Calculated properties

PdTeSe (space group P3m1) / a Pourbaix diagram (r2SCAN, with tabulated energies of ions and oxides) / fraction of atoms, not counting oxygen and hydrogen, that pass into solution or the gas phase at pH 1 and a potential of 0.8 V: 67 % / Pilling–Bedworth ratio for the O-containing solids formed at pH 1 and 0.8 V: 0.4 / aqueous decomposition free energy ΔG$_{pbx}$ at 0.8 V and pH 1: 0.38 eV/atom
PtSbTe (space group P2$_1$3) / a Pourbaix diagram (r2SCAN, with tabulated energies of ions and oxides) / fraction of atoms, not counting oxygen and hydrogen, that pass into solution or the gas phase at pH 1 and a potential of 0.8 V: 33 % / Pilling–Bedworth ratio for the O-containing solids formed at pH 1 and 0.8 V: 0.5 / aqueous decomposition free energy ΔG$_{pbx}$ at 0.8 V and pH 1: 0.81 eV/atom